Cs2NbRbSe3Te (Cm) / r2SCAN / mean atomic volume 41.3 Å3/atom
Au2PSr (I-4m2) / PBEsol / lowest zone-center optical phonon frequency (negative if imaginary) 62.06 cm⁻¹ / phonon resistivity ρph perpendicular to c at T = 300 K 117.3 μΩ-cm / phonon-limited electrical resistivity ρc at 300 K 73.69 μΩ-cm / electron-phonon coupling strength λ 1.005 / conduction-electron mean free path at 300 K 2.713 nm
Be2SnGeBi2As2 (C2) / r2SCAN (remark: without LO-TO splitting) / highest optical phonon frequency at Γ 482 cm⁻¹
Hf3N4W (Cmmm) / MACE-MPA-0 (machine-learned potential) / ΔHf -1.36 eV/atom
Ba6MgSe8Zn (R32) / SG4 (remark: without LO-TO splitting) / highest optical phonon frequency at Γ 366 cm⁻¹
In2AlAs2Sb (I-4m2) / r2SCAN / ΔHf -0.37 eV/atom
wurtzite MgTe (P63mc), +1.5% shear strain between [11-20] and [1-100] / r2SCAN / calculated min. direct gap 3.132 eV [expt.: unstrained MgTe (β, wurtzite, P63mc): band gap = 3.49 eV (direct)]
face-centered cubic Pd, ε = +1.6% along [111], all other strain components zero / PBEsol / in-plane ρλ product 3.937 10⁻¹⁶ Ω m² / ρ0 × λ (∥ c) 4.481 10⁻¹⁶ Ω m² / total energy per atom referenced to zero strain 3.457 meV per atom / longitudinal stress in uniaxial tension (+) or compression (−) 4.538 GPa
In3LaPt (I4mm) / PBEsol / B0 79 GPa
Cl6Na2Ru (R-3), same cell size and shape as Na2RuBr6 / r2SCAN+rVV10 / maximum spin magnetic moment on a single atom 1.453 μB
Ag2BaF8 (I422) / PBEsol / average electron effective mass 3.93 m_0
PtSi4C4Sn (P3m1), +1% biaxial strain in the (11-20) plane / LDA / DOS near EF (about ±0.2 eV) 0.150 states/eV per atom
orthorhombic CuO2Sr, biaxially strained by -1% in the (010) plane / PBEsol / total energy per atom referenced to zero strain 1.455 meV per atom / mean in-plane normal stress in the tension-positive convention -1.577 GPa
Cu4Si (I4/m) / OFR2 / DOS near EF (about ±0.2 eV) 0.256 states/eV per atom
MoNbPd4 (Pmmm) / r2SCAN / mean atomic volume 15.2 Å3/atom
Be4SeTe3 (Amm2), biaxially strained by +3% in the (010) plane / r2SCAN / total energy per atom referenced to zero strain 12.57 meV per atom / mean in-plane normal stress in the tension-positive convention 2.928 GPa
Ag4Rh (I4/m), uniaxially strained by +2.4% along [001] / BLYP / DOS near EF (about ±0.2 eV) 0.517 states/eV per atom / total energy per atom referenced to zero strain 1.553 meV per atom / longitudinal stress in uniaxial tension (+) or compression (−) 1.177 GPa
BiInNa2Te4 (P2/m) / MS1 / calculated min. direct gap 0.644 eV
AsSb3Se2Te4 (R3m) / HSE06+D3(BJ) / calculated band gap 0.36 eV
PdTe5 (P2/m), under +3.6% shear between [100] and [010] / PBEsol (remark: without LO-TO splitting) / highest optical phonon frequency at Γ 178 cm⁻¹
AlInS2 (C2/c), same cell size and shape as InAlSe2 / PBEsol (remark: doubtful) / relative permittivity εr (electronic contribution, averaged over directions) 7.947 / static refractive index n(0) averaged over directions 2.819
Al2In2N3P (Cm) / r2SCAN / lowest zone-center optical phonon frequency (negative if imaginary) 90.72 cm⁻¹
AlN4Y3 (R3m) / r2SCAN / density ρ 4.450 g/cm³ / average nearest-neighbor distance 2.125 Å / lattice constant a 3.572 Å / unit-cell parameter c 35.43 Å / Y-site bond length averaged over the 4 nearest neighbours 2.242 Å
LaZnAl (Imm2), +1% biaxial strain in the (001) plane / r2SCAN / DOS near EF (about ±0.2 eV) 0.405 states/eV per atom / total energy per atom referenced to zero strain 1.570 meV per atom / mean in-plane normal stress in the tension-positive convention 1.151 GPa
chalcopyrite AgInS2, biaxially strained by -3% in the (001) plane / HSE06 / calculated min. direct gap 1.534 eV [expt.: unstrained AgInS2 (chalcopyrite, I-42d): band gap = 1.91 eV (300 K, direct, unpolarised light, photoconductivity)]
AgAsCu2Te4 (I-42m) / MACE-MPA-0 (machine-learned potential) / ΔHf -0.05 eV/atom
wurtzite SeZn (P6_3mc), uniaxially strained by +1% along [1-100] / HSE06 / calculated band gap 2.43 eV [expt.: unstrained SeZn (wurtzite, P63mc): band gap = 2.83 eV]
2H-NbSe2, under +3% shear between [1-100] and [0001] / HSE06+D3(BJ) / calculated band gap 0.00 eV [expt.: unstrained NbSe2 (P63/mmc): band gap = 0 eV (a metal, no gap)]
3C-AlN / HSE06 / calculated band gap 4.58 eV [expt.: band gap = 5.4 eV (zincblende, indirect)]
stishovite (O2Si) / PBEsol / elastic modulus C44 240.5 GPa / Poisson's ratio (Voigt–Reuss–Hill average) 0.210 / aggregate compressional wave velocity VP 11.67 km/s / transverse sound velocity vt of the polycrystalline aggregate 7.068 km/s / elastic-constant Debye temperature TD 1169 K [expt.: C44 = 252 GPa (stishovite (rutile structure), 298 K), Poisson's ratio = 0.217 (stishovite), longitudinal speed of sound = 11.7 km/s (stishovite, 298 K, isotropic average from elastic moduli), transverse speed of sound = 6.898 km/s (stishovite, 298 K, ultrasonic pulse), Debye temperature = 1152 K (stishovite, 298 K)]
WMoSi3C5 (R3m) / r2SCAN / DOS near EF (about ±0.2 eV) 0.305 states/eV per atom
LaO3Y (P-6m2) / r2SCAN+D3(BJ) / relative permittivity εr (electronic contribution, averaged over directions) 3.377 / static refractive index n(0) averaged over directions 1.838 / optical birefringence (extraordinary minus ordinary) 0.225